aluminium antimonide (AlSb) in F-43m, structure from r2SCAN with the rVV10 vdW correction / CAM-B3LYP / theoretical minimum direct band gap 4.69 eV; vs observed: smallest direct gap = 2.22 eV (300 K)
anti-CdI2-type ditantalum carbide / HSE06 hybrid DFT / volume per atom 14 Å3/atom; vs observed: volume = 13.77 Å³/atom (293 K, diffraction)
potassium tetrathioantimonate (K3SbS4) in Cmc21 / r2SCAN0 (remark: the highest polar mode's) / TO(Γ) frequency 394 cm⁻¹
TaNi3 in P21/m / RPBE / magnetic moment 0.0 μ_B/atom
Th3P4-type Nd3Te4 / DFT (PBE) / ΔE_f -1.4 eV per atom
epsilon-Cu3Sn in Cmcm / BEEF-vdW / ΔE_f 0.0 eV per atom; vs observed: Cu3Sn (ε): formation enthalpy = -31 kJ/mol, or -0.081 eV/atom (298 K)
platinum(IV) selenide (PtSe2) in P-3m1, geometry optimized with r2SCAN / r2SCAN0 (remark: it relaxed far from the starting structure) / theoretical bandgap 1.6 eV; vs observed: PtSe2 (1T, P-3m1): band gap = 0.62 eV (film, bilayer, scanning tunneling spectroscopy)
half-Heusler HfCoSb in F-43m / BEEF-vdW / elastic stiffness coefficient c33 266 GPa / elastic stiffness coefficient c44 71.7 GPa / elastic stiffness coefficient c66 71.7 GPa
gadolinium calcium oxoborate (Ca4GdO(BO3)3) in Cm / optB86b-vdW / magnetic moment 0.4 μ_B/atom
lanthanum copper oxytelluride (LaCuOTe) in P4/nmm / BEEF-vdW / ΔE_f -1.9 eV per atom
ferroelectric LiTaO3 in R3c / r2SCAN meta-GGA / longitudinal elastic wave velocity 5.95 km/s / transverse elastic wave velocity 3.58 km/s / Θ_D 537 K; vs observed: longitudinal speed of sound = 6.19 km/s, transverse speed of sound = 3.514 km/s (trigonal, 298 K, Hill average of measured adiabatic single-crystal elastic constants), Debye temperature = 504 K (from elastic constants, tantalum-rich crystal)
Pb7O4(BO3)Br3 in C2/c / HSE06 hybrid DFT / unit cell dimension a 16.755 Å / lattice constant b 8.932 Å / unit cell dimension c 21.793 Å / unit cell parameter beta 98.64 degrees
trizinc diarsenide (Zn3As2) in P42/nmc / optB88-vdW / ΔE_f -0.1 eV per atom; vs observed: formation enthalpy = -136 kJ/mol
CeIn3 in Pm-3m / vdW-DF-cx / ΔE_f -0.4 eV per atom; vs observed: formation enthalpy = -0.5191 eV/atom (AuCu3 type, 298 K, DTA)
caesium thiocyanate (CsSCN) in Pnma / LDA, Reuss's bound, as under hydrostatic pressure / bulk modulus K 19 GPa; vs observed: bulk modulus = 13.2 GPa (adiabatic)
Zn3In2S6 in P3m1, structure from r2SCAN with the rVV10 vdW correction / HISS / theoretical minimum direct band gap 1.06 eV; vs observed: band gap = 2.8 eV (optical absorption)
hexavanadium tridecaoxide (V6O13) in C2/m / optB86b-vdW / ΔE_f -2.5 eV per atom; vs observed: formation enthalpy = -1062 kcal/mol, or -2.424 eV/atom (298 K)
NiO in Fm-3m / r2SCAN meta-GGA / longitudinal elastic wave velocity 7.19 km/s / transverse elastic wave velocity 3.85 km/s / Θ_D 611 K; vs observed: longitudinal speed of sound = 6.6 km/s (293 K), transverse speed of sound = 3.65 km/s (298 K), Debye temperature = 578 K (NaCl type, from elastic constants)
CsCl-type LuPd / SCAN / magnetic moment 0.0 μ_B/atom
AlB2-type hafnium diboride in P6/mmm / r2SCAN0 / ΔE_f -1.1 eV per atom; vs observed: formation enthalpy = -328.9 kJ/mol (hexagonal, 298 K)
B1 lanthanum monosulphide / r2SCAN0 / elastic stiffness coefficient c33 206 GPa / elastic stiffness coefficient c44 25.3 GPa / elastic stiffness coefficient c66 25.3 GPa
cobalt monoboride (CoB) in Pnma / r2SCAN0 / local spin moment on Co 1.29 Bohr magnetons
smithsonite (ZnCO3) in R-3c / vdW-DF-cx / elastic stiffness coefficient c33 155 GPa / elastic stiffness coefficient c44 43.7 GPa / elastic stiffness coefficient c66 71.4 GPa
monocalcium gallate (CaGa2O4) in Pna21 / r2SCANh / ΔE_f -2.5 eV per atom
potassium lutetium double tungstate (KLuW2O8) in C2/c / PBE+D3 / unit cell dimension a 10.705 Å / lattice constant b 10.276 Å / unit cell dimension c 7.521 Å / unit cell parameter beta 130.97 degrees; vs observed: a = 10.576, b = 10.214, c = 7.487 Å (single crystal, single-crystal X-ray diffraction, on the paper's own axes)
NbCo3 in P63mc / PBE+D3 / unit cell dimension a 4.660 Å / unit cell dimension c 15.268 Å
Cr23C6 in Fm-3m / r2SCAN meta-GGA / volume per atom 11 Å3/atom; vs observed: volume = 10.41 Å³/atom (diffraction)
ilmenite-type cobalt metatitanate / r2SCAN+D4 / local spin moment on Co 2.52 Bohr magnetons; vs observed: ordered moment = 3.08 μB (for Co, at 1.5 K, by neutron diffraction, on a powder)
NaYTe4O10 in P42/nbc / r2SCAN meta-GGA / ΔE_f -1.7 eV per atom
orthorhombic Ba2SiO4 in Pnma / r2SCAN0 / theoretical minimum direct band gap 7.55 eV
β-cobalt monoaluminide / r2SCAN0 / ΔE_f -0.6 eV per atom; vs observed: formation enthalpy = -110 kJ/mol
Pb2(VO)3(SeO3)5 in Pnma / DFT-LDA / theoretical bandgap 0.7 eV; vs observed: Pb2(VO)3(SeO3)5 (orthorhombic): band gap = 3.14 eV